Compound  Symmetry  System  Method  Remark  Result  experimental value
HfZr2N4  Pnma, No. 62  -  hybrid DFT (HSE06)  -  calculated band gap 0.7 eV  -
Ti4ZnC3  P63/mmc, No. 194  -  DFT (r2SCAN)  -  crystallographic density Dx 5.08 g/cm3; E_coh 6.21 eV per atom; DOS(EF) 0.251 per eV per atom  -
(100) Rb2NaMoCl6 surface  Fm-3m, No. 225  -  r2SCAN+U+rVV10  -  E_surf 0.3 J/m2  -
(21-31) Nb3W5 surface  R-3m, No. 166  -  DFT (r2SCAN)  -  E_surf 3.4 J/m2  -
Ba4LaIn4Bi5  P4nc, No. 104  -  r2SCAN+rVV10  -  average volume per atom 35 Å^3/atom  -
(100) rutile hafnium dioxide surface  -  -  DFT (r2SCAN)  -  E_surf 1.5 J/m2  -
BiInO4  P2/c, No. 13  -  r2SCAN+rVV10  -  bulk modulus K 149 GPa  -
PbLaSe3  P21/c  (10-1) surface  r2SCAN+rVV10  perhaps lowered by a distortion  E_surf 0.2 J/m2  -
LaRh2Sn4  Pnma  -  DFT (r2SCAN)  -  shear modulus 47 GPa; Young's modulus 122 GPa  -
Fe2GaSi  P4/mmm, No. 123  -  DFT (r2SCAN)  the magnetic order is undecided  net spin moment 0.1 Bohr magnetons per atom  -
hexagonal gallium monotelluride  P63/mmc, No. 194  -  r2SCAN+rVV10  -  average volume per atom 30 Å^3/atom  GaTe (C2/m): volume 29.94 Å³/atom (diffraction)
(110) Sc4N surface  C2/c, No. 15  -  r2SCAN+rVV10  -  E_surf 1.5 J/m2  -
SrSn3O4  P-62c, No. 190  -  hybrid DFT (HSE06)  -  calculated Eg^dir 2.35 eV; calculated energy gap including spin-orbit interaction 2.34 eV  -
(20-21) ScPd6Si4 surface  P-6m2, No. 187  -  DFT (r2SCAN)  -  r²SCAN adsorption energy of H -0.62 eV; r²SCAN adsorption energy of S -1.87 eV; E_ads(H) − E_ads(S) (r2SCAN) 1.25 eV  -
LiBa4Ta3O12  Im-3m, No. 229  -  DFT (r2SCAN)  -  elongation of the Wulff shape 1; Wulff shape flatness 1; sphericity of the equilibrium crystal shape 0.96  -
Mg2Si2As3P  C2, No. 5  magnesium-site sodium (NaMg)  the study of a defect (r2SCAN, against HSE06's band edges, with one trapped carrier's self-interaction removed)  -  formation energy of the defect with the Fermi level at mid-gap, under growth conditions that favour it 0.95 eV  -
Ca5Ga6O14  Cmc21, No. 36  -  hybrid DFT (HSE06)  -  calculated Eg^dir 4.90 eV; crystallographic density Dx 4.10 g/cm3; energy relative to the most stable decomposition products -2 meV per atom  -
Hf5N4  R-3m, No. 166  neutral nitrogen monovacancy (VN)  DFT (r2SCAN)  -  total magnetic moment difference (cell with one vacancy minus perfect cell) 0.00 Bohr magnetons  -
bismuth tungsten oxide (Bi2WO6)  C2/m, No. 12  neutral oxygen monovacancy (VO)  DFT (r2SCAN)  -  total magnetic moment difference (cell with one vacancy minus perfect cell) 0.00 Bohr magnetons  -
(20-1) Cu2ZrTe3 surface  C2/m, No. 12  -  BEEF-vdW, on RPBE's structures  relaxed again to a volume 9% larger than its try's  H adsorption energy (BEEF-vdW) 1.00 eV  -
HoBiTe3  R3m  -  HSE06+D3  -  average volume per atom 32 Å^3/atom  -
(111) Sr2NbO4 surface  Cmce, No. 64  -  DFT (r2SCAN)  -  E_surf 0.9 J/m2  -
Th2NiRu  P21/m  (10-1) surface, no spin  DFT (r2SCAN)  -  WF 3.0 eV  -
(111) TiTaSi surface  Fmmm, No. 69  -  DFT (r2SCAN)  on (111), O next to Ti, H to Ta and Ti  H2O dissociation barrier relative to the adsorbed molecule at the r2SCAN level 0.27 eV; DFT-r2SCAN transition-state energy for bond cleavage in H2O -0.854 eV; r²SCAN co-adsorption energy of adjacent H2O fragments -2.48 eV  -